Calculated properties

- Pb3BiO6 in R-3: OFR2 V/N 16 A^3/atom
- Mo15Sn2Se19 in R-3c, -2% biaxial strain in the (0001) plane: GFN1-xTB (tight binding) V/N 22 A^3/atom
- Pd8Te in I4/mmm, +2.25% uniaxial strain along [110]: MACE-MPA-0 (machine-learned potential) V/N 16 A^3/atom
- Ga₂AlB₂N₅ in R3m, P = 6 GPa: PBEsol V/N 9 A^3/atom
- Ti₃Ta₂AlC₂ in P3m1: r2SCAN V/N 14 A^3/atom
- TiCo in Pm-3m, +1% biaxial strain in the (110) plane: MEAM (force field) V/N 13 A^3/atom
- C4Te6 in P21/c: rVV10 V/N 27 A^3/atom
- Hf2ZrTaW4Si4 in Amm2: HSE06 V/N 16 A^3/atom
- BeHg₄Se₃S₂ in Imm2: PBEsol V/N 25 A^3/atom
- Al₂Ga₂BP₅ in R3m, ordering with R3m symmetry, 0% of pairs unlike: HSE06 V/N 19 A^3/atom
- WCo2 in C2/m: MS1 V/N 12 A^3/atom
- TaPt₂Ni in I4/mmm: BEEF-vdW V/N 15 A^3/atom
- Sb2Au2Sn in P3m1: MS0 V/N 24 A^3/atom
- PbTiAs₂O₈ in P3̄: r2SCAN V/N 14 A^3/atom
- Mo3Co3Cu in R3m, at 16 GPa: EAM (force field) V/N 13 A^3/atom
- BaYMn₄P₄ in P4/mmm, P = 6 GPa: SevenNet-l3i5 (machine-learned potential) V/N 16 A^3/atom
- MoRhCoCu in F4̄3m: MACE-MPA-0 (machine-learned potential) (remark: not the ground state) V/N 13 A^3/atom
- CdSbTe₂Cl in C2/m: PBEsol V/N 30 A^3/atom
- Cd₆Au in R3̄: LDA (remark: doubtful: it relaxed to a cell whose proportions differ from the given one's by over 8%) V/N 19 A^3/atom
- CaCr₂In₄ in I4/mmm: PBEsol (remark: not the ground state) V/N 21 A^3/atom
- Ga₂AlN₂P in Imm2, +1% (010) biaxial strain: GAM V/N 15 A^3/atom
- YSc₂In₂N₅ in R3m, +2.25% [0001] uniaxial strain: PET-OMAD-S (machine-learned potential) V/N 12 A^3/atom
- V₂MoO₈ in Cmm2: PET-MAD-S 1.6 (machine-learned potential) V/N 13 A^3/atom; vs measured: volume = 13.18 Å³/atom (diffraction)
- C₂H₄P₄ in Cc: rVV10 V/N 16 A^3/atom
- Zr₂Ti₂CN₃ in R3m, +1.2% [0001] uniaxial strain: PBEsol V/N 11 A^3/atom
- CaCd₂P₂ in P3̄m1, +1% (0001) biaxial strain: PBEsol V/N 22 A^3/atom; vs measured: unstrained CaCd2P2 (P-3m1): volume = 22.28 Å³/atom (diffraction)
- Fe2PtCu2Ni2 in C2/m: PBEsol V/N 12 A^3/atom
- LiAgCrO₄ in I4̄, +1.2% [001] uniaxial strain: revTPSS V/N 15 A^3/atom
- TiFePb in Cmcm: PET-OMat-S (machine-learned potential) V/N 17 A^3/atom
- C3S8 in P-1, at 6 GPa: rVV10 V/N 17 A^3/atom; vs measured: C3S8 (P-1) at ambient pressure: volume = 20.98 Å³/atom (diffraction)
- BeCdSnPbP4 in I-4: HSE06 V/N 23 A^3/atom
- Nb₂S₅ in Pmma: MACE-MPA-0 (machine-learned potential) V/N 23 A^3/atom